compound  symmetry  case  theory  remark  result  experimental value
Mn8Ge  Fmmm, orthorhombic  -  r²SCAN  -  shear modulus of elasticity 36 GPa; Young's modulus E 94 GPa  -
Fe3Sn7  Im-3m, cubic  -  r²SCAN  -  shear modulus of elasticity 26 GPa; Young's modulus E 68 GPa  -
Hg2ZnS3  Cmc2_1, orthorhombic  -  r²SCAN  -  formation energy -0.46 eV atom⁻¹  -
CaAcZn2  Fm-3m, cubic  -  r²SCAN  -  D_calc 6.03 g/cm3; ΔE vs. competing phases -21 meV per atom; cohesive energy per atom 2.42 eV atom⁻¹; Fermi-level density of states 0.63 per eV per atom  -
Ca3V2O7  P21  -  r2SCAN+U  the magnetic order is undecided  magnetic moment per atom 0.17 Bohr magnetons per atom  -
YInTe3  Cmc2_1, orthorhombic  -  HSE06, with r2SCAN's spin-orbit correction  -  calculated band gap E_g in the photovoltaic cell 1.17 eV  -
Mn2Ge  P6_3/mmc, hexagonal  -  r²SCAN  -  D_calc 6.83 g/cm3; ΔE vs. competing phases 41 meV per atom; cohesive energy per atom 3.59 eV atom⁻¹; Fermi-level density of states 0.52 per eV per atom  -
KNa2YI6  R3  -  r2SCAN+rVV10  -  D_calc 3.85 g/cm3; ΔE vs. competing phases 29 meV per atom; cohesive energy per atom 3.18 eV atom⁻¹  -
Zr2ZnC  P63/mmc  -  the RPA on formation and cohesion (on r2SCAN's orbitals)  from hcp Zr  RPA formation energy -0.582 eV atom⁻¹  -
Ba2SiTe4  P21/m  -  r2SCAN+rVV10  -  B_0 26 GPa  -
delafossite AgScO2  R-3m, rhombohedral  -  r²SCAN  -  D_calc 5.57 g/cm3; cohesive energy per atom 5.64 eV atom⁻¹  -
MgPt2Si2(10-1) surface  P2_1/m, monoclinic  -  r²SCAN  -  E_surf 1.05 J/m²  -
zinc-blende indium bismuthide  -  -  r2SCAN+rVV10  -  volume 37.8 Å³/atom  InBi (P4/nmm): volume = 29.88 Å³/atom (diffraction)
InGaAl2O6  C2/c, monoclinic  -  HSE  -  calculated smallest direct band-gap energy E_g,dir 3.54 eV  -
MgBeS2  I-42d  (101) surface  r²SCAN  -  E_surf 0.78 J/m²  -
TiPt8(301) surface  I4/mmm, tetragonal  -  r²SCAN  -  E_vac − E_F 5.41 eV  -